Simulation summary

Within revPBE, ordered AuCl0.5Br0.5 (space group Amm2) is found to have a density of states within about 0.2 eV of the Fermi level of 0.184 states/eV per atom and a mean Fermi velocity of 3.566 10⁵ m/s.

CsCl-type AlRu (+1% isotropic strain within the (111) plane) was studied in DFT-LDA, where its density of states within about 0.2 eV of the Fermi level equals 0.780 states/eV per atom, its mean Fermi velocity equals 5.637 10⁵ m/s, its energy relative to the unstrained cell equals 3.630 meV/atom and its mean in-plane stress, positive in tension equals 4.508 GPa.

Within HSE06@PBE, SnZn2GeO6 (space group R3) is found to have a calculated band gap of 4.0 eV.

Within r²SCAN, TiBaO3 (space group P63/mmc) is found to have a formation energy of -3.3 eV per atom. In the lab, TiBaO3 (P4mm) shows a formation enthalpy of -1660 kJ/mol (298 K, Barin's thermochemical tables).

Within GGA-PBEsol, ordered Ge0.5Si0.5O2 (space group Pmn21) (+4.5% [001]/[100] shear strain) is found to have a lowest optical phonon at the zone centre (negative if imaginary) of 176.8 cm⁻¹.

In2Ag2SbF (space group P4mm) (at p = 10 GPa) was studied in DFT-LDA, where its lattice constant a equals 4.032 Å, its lattice constant c equals 6.687 Å, its density equals 8.953 g/cm³, its mean distance to the nearest neighbour equals 2.478 Å and its mean distance from the Sb site to its first shell of neighbours equals 2.535 Å.

MnWO4 (space group Cmmm) (spins alternating (010) planes) was studied in GGA-PBEsol, where its calculated band gap equals 0.0 eV.

Within GGA-PBEsol, Zr2CoNaF11 (space group C2/m) (uniaxially strained by -2% along [010]) is found to have a volume of 14 Å³ per atom. In experiments on unstrained Zr2CoNaF11 (C2/m), the volume is 13.98 Å³/atom (293 K, diffraction).

ordered Mg0.5Zn0.5O (space group P3m1) (under uniaxial strain of +3% in the [0001] direction, other dimensions fixed) was studied in GGA-PBEsol, where its energy relative to the unstrained cell equals 5.502 meV/atom and its uniaxial stress, positive in tension equals 5.301 GPa.

Within DFT-LDA, 2H-SnS2 (space group P-3m1) (at p = 1.5 GPa) is found to have a volume of 21 Å³ per atom.

CeSrO3 (space group P3m1) (+2.4% biaxial strain in (0001), no Poisson relaxation) was studied in GGA-PBE, where its calculated band gap equals 1.7 eV.

HgTi2N2 (space group P4mm) was studied in r²SCAN, where its formation energy equals -1.0 eV per atom.